DFT results

compound & space group & case & measured & method & remark & result \\
\hline
(100)-oriented Sr$_{2}$Cu$_{2}$Zn surface & Immm & 8.5 Å film & - & HSE06 & - & work function 2.57 eV \\
(11$\bar{2}$0)-oriented HfZr$_{2}$NbN$_{4}$ surface & R$\bar{3}$m & 4.8 Å film & - & r²SCAN & - & average distance from each atom to its closest neighbor 2.176 Å; slab thickness between the outermost nuclei 3.123 Å; shortest interatomic contact 2.156 Å \\
Pb$_{2}$TiNbO$_{6}$ & Fm$\bar{3}$m & point defect In$_\text{Pb}$, 1 in 8 & - & HSE06 & - & substitution energy E$_{sub}$ -0.35 eV \\
Au$_{3}$Ag$_{2}$In$_{3}$ & C2/m & point defect Ag$_\text{i}^{0}$, 24-atom cell, from the pure elements & - & PBEsol & doubtful: the cell, or its vacuum, may be too small for this result & defect formation energy 1.05 eV \\
δ′-strontium metasilicate & P2$_{1}$/c & point defect In$_\text{Si}$ (site 1 of 2), 1 in 8 & - & PBEsol & - & total spin magnetic moment of the cell 1 μB; largest local spin magnetic moment μ$_{spin}$ 0.192 μB \\
Pt$_{2}$CuAl & P4/mmm & point defect Mn$_\text{Pt}$, 1 in 16 & - & HSE06 & - & electronic density of states near the Fermi level (within about 0.4 eV) 0.182 states/eV per atom; spin polarization P close to the Fermi level -10.14 %; total spin magnetic moment of the cell 4.493 μB; largest local spin magnetic moment μ$_{spin}$ 4.319 μB \\
(110)-oriented RuNi$_{4}$Al$_{5}$ surface & P4/mmm & 6.2 Å film & - & PBEsol & - & electronic density of states near the Fermi level (within about 0.2 eV) 0.530 states/eV per atom \\
(110)-oriented ordered ScSe$_{0.8}$S$_{0.2}$ surface & I4/m & 12.0 Å film & - & HSE06 & - & work function 2.83 eV \\
IrRh$_{2}$Zn & I$\bar{4}$m2 & - & - & PET-OMAD-S (machine-learned potential) & - & cell volume per atom 13.5 Å^3/atom \\
Al$_{3}$GaSb$_{3}$As & R3m & point defect Al$_\text{As}^{0}$, 32-atom cell & - & HSE06 & doubtful & total spin magnetic moment of the cell 2 μB \\
(11$\bar{2}$0)-oriented FeCo$_{3}$Ni$_{3}$ surface & R3m & 6.1 Å film & - & optPBE-vdW & - & electronic density of states near the Fermi level (within about 0.2 eV) 1.229 states/eV per atom; spin polarization P close to the Fermi level -73.94 %; largest local spin magnetic moment μ$_{spin}$ 2.868 μB \\
VMo$_{4}$Ge$_{3}$ & I4/mcm & - & - & PET-MAD-S 1.6 (machine-learned potential) & - & B$_{0}$ 200 GPa \\
Rb$_{4}$HCl$_{2}$Br & P2/m & point defect V$_\text{Cl}^{0}$ (site 1 of 2), 32-atom cell & - & r²SCAN & - & total spin magnetic moment of the cell 1 μB; largest local spin magnetic moment μ$_{spin}$ 0.023 μB \\
HfSn$_{3}$S$_{5}$Se$_{3}$ & Cm & point defect I$_\text{Se}$ (site 2 of 3), 1 in 6 & - & HSE06 & - & computed maximum bandgap in the neighbourhood of the Fermi energy 0.877 eV; computed HOMO-LUMO gap 0.000 eV \\
NaPoSe$_{2}$ & I4$_{1}$/amd & - & - & EV93 & - & electronic density of states near the Fermi level (within about 0.2 eV) 0.221 states/eV per atom \\
Li6PO5Br & F-43m & - & a = 8.297 Å (X-ray diffraction) & r²SCAN & - & unit-cell parameter a 8.271 Å \\
InSn3Se4 & P4/mmm & neutral Se vacancy (next to 6 Sn), 32-atom cell & - & PBEsol & - & electronic density of states near the Fermi level (within about 0.4 eV) 0.253 states/eV per atom \\
(100)-oriented ordered ZnSe$_{0.2}$Te$_{0.8}$ surface & I$\bar{4}$m2 & 8.5 Å film & - & r²SCAN & - & EA 3.39 eV \\
FrSbO$_{3}$ & P$\bar{1}$ & point defect V$_\text{Fr}^{0}$, 30-atom cell, from the pure elements & - & r²SCAN & doubtful: the cell isn't fully relaxed & defect formation energy 4.72 eV \\
(110)-oriented Mg$_{2}$Rh$_{3}$In surface & P4/mmm & 4.4 Å film & - & PBEsol & - & surface energy γ 1.62 J m⁻² \\
eta-AuSn$_{4}$ & Ccce & - & AuSn4 (phase not stated): formation enthalpy = -9.25 kcal/mol, or -0.0802 eV/atom (298.15 K) & PET-OMAD-S (machine-learned potential) & - & formation enthalpy -0.11 eV/atom \\
Cu$_{2}$ZnIn$_{2}$Se$_{2}$S$_{3}$ & Cm & - & - & r²SCAN & - & formation enthalpy -0.66 eV/atom \\
Zr4CuGa & P4/mcc & - & - & PBEsol & without LO-TO splitting & highest optical phonon frequency at Γ 259 cm⁻¹ \\
Hf7ZrN8 & P-1 & S substituting for N (site 3 of 4), 1 in 16 & - & HSE06 & - & electronic density of states near the Fermi level (within about 0.4 eV) 0.264 states/eV per atom \\
(100)-oriented TaCo$_{3}$ surface & I4/mmm & 7.2 Å film & - & HISS & - & computed band gap E$_{g}$ 0.00 eV \\
(010)-oriented Ca$_{2}$Zn$_{3}$Ge surface & Pmc2$_{1}$ & 7.7 Å film & - & LDA & - & computed band gap E$_{g}$ 0.00 eV \\
Co$_{2}$PtNi$_{3}$Al$_{6}$ & - & (100)-oriented film, about 12 Å thick ({102} on the underlying tetragonal axes), with Ru for the outermost Co & - & r²SCAN & - & net spin moment 0.10 μ_B/atom \\
CaScTiPt$_{2}$ & I$\bar{4}$m2 & - & - & SevenNet-0 (machine-learned potential) & - & frequency of the lowest Γ-point optical mode (negative values denote imaginary frequencies) 52.28 cm⁻¹ \\
Mo3S3SeTe2 & Cm & sheet, 1 layer & - & LDA & - & m$_{h}$* (harmonic average over directions) 0.923 mₑ \\
Fr2NaTlCl6 & Fm-3m & neutral Tl-on-Fr antisite, 40-atom cell & - & DD-PBE0 & doubtful & computed maximum bandgap in the neighbourhood of the Fermi energy 4.505 eV \\
L12 ScIr$_{3}$ & Pm$\bar{3}$m & - & - & PBEsol & - & electronic density of states near the Fermi level (within about 0.4 eV) 0.911 states/eV per atom \\
(001)-oriented Hf$_{2}$CrN$_{3}$ surface & I4/mmm & 13.1 Å film & - & PBEsol & - & work function 2.42 eV \\